Computed values

PET-OMAD-S (machine-learned potential) gives sodium yttrium sulfide in R-3m (at 2 GPa) a bulk modulus of 56 GPa.
r2SCAN predicts that hexagonal Na3P in P63/mmc (+2% biaxial strain in the (0001) plane, other dimensions held) has an energy relative to the unstrained cell of 4.048 meV/atom and a mean in-plane stress, positive in tension of 1.370 GPa.
PBE predicts that α-elemental tin has a density of states within about 0.2 eV of the Fermi level of 0.059 states/eV per atom.
LDA predicts that WMoB (tungsten molybdenum boride) in P3m1 has a formation energy of -0.2 eV/atom.
r2SCAN gives omega-phase hafnium metal a resistivity from phonons at 300 K (in the basal plane) of 34.94 μΩ cm, a resistivity from phonons at 300 K (along c) of 37.26 μΩ cm, an electron-phonon coupling constant λ of 0.374 and an electrons' mean free path at 300 K of 5.119 nm. When Hf (P63/mmc) is measured, the electron–phonon coupling constant is 0.34 (by McMillan's formula, from Tc and Debye temperature, mu* = 0.13). When Hf (hexagonal, P63/mmc) is measured, the resistivity is 32 μΩ cm (single crystal, in the basal plane, 273 K) and the resistivity is 32.7 μΩ cm (single crystal, along c, 273 K).
PET-OMat-S (machine-learned potential) gives the Ta-Rh-Ru compound TaRhRu2 in P4/mmm a shear modulus (Hill average) of 118.2 GPa, a Young's modulus (Hill average) of 307.2 GPa, an elastic constant C11 of 358.6 GPa, an elastic constant C12 of 205.3 GPa, an elastic constant C13 of 208.9 GPa and an elastic constant C33 of 337.8 GPa.
PBEsol predicts that Pt5AlP (platinum aluminum phosphide) in P4/mmm has a computed band gap of 0.0 eV.
PET-OMAD-S (machine-learned potential) gives MgZn2Te3 (magnesium zinc telluride) in I-4m2 a shear modulus (Hill average) of 17.98 GPa, a Young's modulus (Hill average) of 47.38 GPa, an elastic constant C11 of 72.43 GPa, an elastic constant C12 of 20.92 GPa, an elastic constant C13 of 35.77 GPa and an elastic constant C33 of 60.46 GPa.
PBE gives CuRh3 in Pm-3m a shear modulus (Hill average) of 91.70 GPa, a Young's modulus (Hill average) of 241.1 GPa, a highest zone-centre vibration of the computed cell of 218.5 cm⁻¹, an energy of mixing from Rh and Cu in the Fm-3m structure of 99.96 meV/atom, a Poisson's ratio (Hill average) of 0.315 and a longitudinal speed of sound in a polycrystal of 5.497 km/s.
PBE predicts that the La-Pb compound LaPb3 in Pm-3m has a formation energy of -0.5 eV/atom. In the lab, it shows a formation enthalpy of -229 kJ/mol, or -0.594 eV per atom (give or take 0.022, at 300 K, by direct isoperibol calorimetry).
PW91 gives CuPt-ordered In0.5Ga0.5P in R3m a hole mass (harmonic mean over directions) of 0.132 m_e.
PBEsol gives the Ti-Cu-Ga compound Ti2CuGa in P4/mmm (on the lattice of Ti2CuAl) (remark: doubtful) a mean Fermi velocity of 2.731 10⁵ m/s.
PBEsol gives rutile-type silicon dioxide (-3.6% uniaxial strain along [110]) a lowest optical phonon at the zone centre (negative if imaginary) of 208.8 cm⁻¹, a mean lattice thermal conductivity at 300 K of 100.7 W/(m K), a lattice thermal conductivity across the c axis at 300 K of 86.83 W/(m K), a lattice thermal conductivity along the c axis at 300 K of 128.3 W/(m K) and a mean lattice thermal conductivity at 300 K with a single isotope of each element of 103.2 W/(m K). In the lab, unstrained SiO2 (P42/mnm) shows a thermal conductivity of 80 W/(m K) (single crystal, 295 K, time-domain thermoreflectance).
PET-OMat-S (machine-learned potential) gives Ga2AlPSb2 in I-4m2 a shear modulus (Hill average) of 32.44 GPa, a Young's modulus (Hill average) of 80.65 GPa, an elastic constant C11 of 102.6 GPa, an elastic constant C12 of 19.24 GPa, an elastic constant C13 of 36.27 GPa and an elastic constant C33 of 82.38 GPa.
PBEsol gives CaF2 in Fm-3m a hole mass (harmonic mean over directions) of 1.901 m_e, a shear modulus (Hill average) of 42.11 GPa, a Young's modulus (Hill average) of 108.8 GPa, an elastic constant C11 of 166.0 GPa and an elastic constant C12 of 48.18 GPa. In the lab, it shows a shear modulus of 42.74 GPa (fluorite, 298 K, Hill average of single-crystal constants, pulse ultrasonic), a Young's modulus of 110 GPa (295.5 K, Hill average of single-crystal constants), a C11 of 164.4 GPa (cubic, single crystal, 298 K) and a C12 of 45 GPa (cubic, single crystal, 298 K).
PBEsol predicts that Ga2AlP3 (gallium aluminum phosphide) in I-4m2 has a volume of 20 Å³/atom.
GLLB-SC gives O3-NaRhO2 a computed smallest direct gap of 2.809 eV. As measured, it has a band gap of 1.8 eV (298 K, UV-vis diffuse reflectance).
LDA predicts that AlB2-type titanium diboride (at 2.5 GPa) has a volume of 8 Å³/atom. Measurements on TiB2 (P6/mmm) at ambient pressure find a volume of 8.55 Å³/atom (diffraction).
r2SCAN gives GeSi3 in R3m a volume of 21 Å³/atom.
LDA gives ordered Hf0.5Ti0.5N in P-6m2 a volume of 10 Å³/atom.
PET-OMAD-S (machine-learned potential) gives B11 TiAu (remark: without LO-TO splitting) a highest zone-center phonon of 281 cm-1.
PW91 gives Li2F (lithium fluoride) in P-3m1 (on the lattice of Ag2F) a density of states within about 0.2 eV of the Fermi level of 0.145 states/eV per atom.
WC gives Li2CP2 in I4/mmm a computed band gap of 0.9 eV.
LDA predicts that TaNbMoC2 (tantalum niobium molybdenum carbide) in R3m has a formation energy of -0.5 eV/atom.
PBEsol predicts that Al3BN2P2 in P-4m2 (+2.4% uniaxial strain along [001]) has an elastic Debye temperature of 791.1 K.
PBEsol gives ReP2 (rhenium phosphide) in P63/mmc a lowest optical phonon at the zone centre (negative if imaginary) of 103.8 cm⁻¹.
PBE predicts that rock-salt hafnium mononitride (at 6 GPa) has a density of states within about 0.2 eV of the Fermi level of 0.298 states/eV per atom and a mean Fermi velocity of 11.13 10⁵ m/s.
PET-OMat-S (machine-learned potential) gives β-beryllia an energy relative to the wurtzite structure of 8.56 meV/atom.
r2SCAN predicts that Ti2CN in P-6m2 has a computed band gap of 0.0 eV.
GFN1-xTB (tight binding) gives indium(III) phosphide (-0.5% uniaxial strain along [111]) a volume of 27 Å³/atom. Experiment gives unstrained InP (F-43m) a volume of 25.41 Å³/atom (diffraction).
PBEsol+D3 gives cristobalite-type BPO4 in I-4 (+1.5% biaxial strain in the (110) plane) a volume of 10 Å³/atom. As measured, unstrained BPO4 (I-4) has a volume of 10.38 Å³/atom (diffraction).
optB88-vdW predicts that ordered Sn0.25Si0.75 in P-4m2 (-0.75% biaxial strain in the (001) plane) has a volume of 24 Å³/atom.